| crystal | space group | case | experiment | theory | remark | result |
|---|---|---|---|---|---|---|
| Sr3Ba3P3ICl2 | Cm | - | - | PET-OMat-S (machine-learned potential) | - | bulk modulus 27 GPa |
| BaSrTa2N2Se4 | I4mm | - | - | r2SCAN+rVV10 | - | volume 22 Å³/atom |
| AlInS2 | Ima2 | - | - | OFR2 | - | volume 23 Å³/atom |
| Bi2Mn2Sr | P-3m1 | - | - | HSE06 hybrid DFT | not the ground state | formation energy -0.5 eV/atom |
| SnNa2K2O4 | C2/m | lattice parameters set to K2Na2PbO4 values | - | r2SCAN50 | - | calculated band gap 5.6 eV |
| ZrTi3C2S2 | P3m1 | - | - | HSE06 hybrid DFT | - | calculated band gap 0.0 eV |
| NiWTi2 | Fm-3m | under uniaxial strain of +1% in the [001] direction | - | DFT (PBEsol) | - | lowest optical phonon at the zone centre (negative if imaginary) 185.2 cm⁻¹ |
| Lu5InWO12 | P1 | - | - | DFT (PBEsol) | - | static dielectric constant 26 |
| PtReHfSe6 | P3m1 | lattice parameters set to HfZrPtSe6 values | - | r2SCAN meta-GGA | - | magnetic moment 0.3 μB/atom |
| Au3CuAg2 | C2/m | +3% uniaxial strain along [010], other dimensions held | - | EAM (force field) | - | lowest optical phonon at the zone centre (negative if imaginary) 65.66 cm⁻¹ |
| PtNb2 | I4/mcm | - | - | HSE06 hybrid DFT | - | density of states within about 0.2 eV of the Fermi level 0.643 states/eV per atom; shear modulus (Hill average) 105.1 GPa; Young's modulus (Hill average) 274.1 GPa; elastic constant C11 366.6 GPa; elastic constant C12 187.9 GPa; elastic constant C13 130.9 GPa |
| Sn2Pd2La | C2/m | - | - | r2SCAN meta-GGA | - | density 8.462 g/cm³; mean distance to the nearest neighbour 2.777 Å; lattice constant a 11.31 Å; lattice constant b 4.641 Å; lattice constant c 4.748 Å; β of the conventional cell 111.9 ° |
| Sn5C3Ge2 | I-4m2 | - | - | PET-OMat-S (machine-learned potential) | - | shear modulus (Hill average) 35.30 GPa; Young's modulus (Hill average) 91.64 GPa; elastic constant C11 119.8 GPa; elastic constant C12 46.30 GPa; elastic constant C13 62.32 GPa; elastic constant C33 99.37 GPa |
| PbGe2Br6 | C2/m | - | - | r2SCAN meta-GGA | - | electron effective mass 0.98 m_e |
| Zn2LiNaRb2O4 | Cm | - | - | r2SCAN meta-GGA | - | volume 15 Å³/atom |
| SiP | R-3m | - | SiP (Cmc21): band gap = 1.71 eV | DFT-LDA | - | calculated band gap 0.0 eV |